Q: What does HSE06@PBE give for Na1 Se1 Te1 Y1 (R3m, No. 160) (in the unit cell of NaBiSeTe)?
A: The calculated minimum direct band gap is 3.149 eV.

Task: estimate the PBEsol0 result for Cd2 Cl3 P3 Ti2 (C2/m, No. 12) (external pressure of 1.5 GPa).
Answer: calculated minimum direct band gap 1.856 eV

Task: estimate the GLLB-SC result for Sn3SiSe8 (P-3m1) (-2.25% biaxial strain in the (0001) plane).
Answer: calculated minimum direct band gap 1.160 eV

Q: What does PBE0@PBE give for ordered SnS1.75Se0.25 (R3m, No. 160)?
A: The calculated minimum direct band gap is 2.429 eV.

Task: estimate the r2SCAN meta-GGA result for cesium antimonide (Fm-3m, No. 225) (external pressure of 2 GPa).
Answer: calculated minimum direct band gap 1.509 eV
Experimentally, Cs3Sb (alloy, Fd-3m) at ambient pressure has a band gap of 1.6 eV (300 K).

Task: estimate the DFT (PBE) result for Cs2Nb2I3Br3 (Amm2) (+1% biaxial strain in the (001) plane, other dimensions held).
Answer: calculated minimum direct band gap 0.947 eV

Q: What does DFT (PBE) give for ordered Si0.5Ge0.5 (Pmma, No. 51) ((001) in-plane biaxial strain of +1%, no out-of-plane cell relaxation)?
A: The calculated minimum direct band gap is 0.601 eV.

Task: estimate the HSE06@PBE result for a freestanding sheet of I2 S1 Sb2 Se1 (isotropic in-plane strain of -1.5%).
Answer: calculated minimum direct band gap 2.466 eV

Q: What does HSE06@PBE give for H1 Lu1 O2 (Pmn2_1, No. 31)?
A: The calculated minimum direct band gap is 6.614 eV.

Task: estimate the r2SCAN meta-GGA result for O8 Si3 Zr1 (C222, No. 21).
Answer: calculated minimum direct band gap 5.207 eV

Q: What does GW (G0W0 from PBE) give for cubic tungsten(VI) oxide (uniaxially strained by -3% along [110], zero transverse strain)?
A: The calculated minimum direct band gap is 2.223 eV.
When unstrained WO3 (P21/c) is measured, the smallest direct gap is 3.5 eV (direct optical gap, photoelectrochemical).

Task: estimate the PBE0@PBE result for Al2 Ga1 In1 Se6 (Pm, No. 6) ([001]–[010] shear strain: +4.5%).
Answer: calculated minimum direct band gap 2.461 eV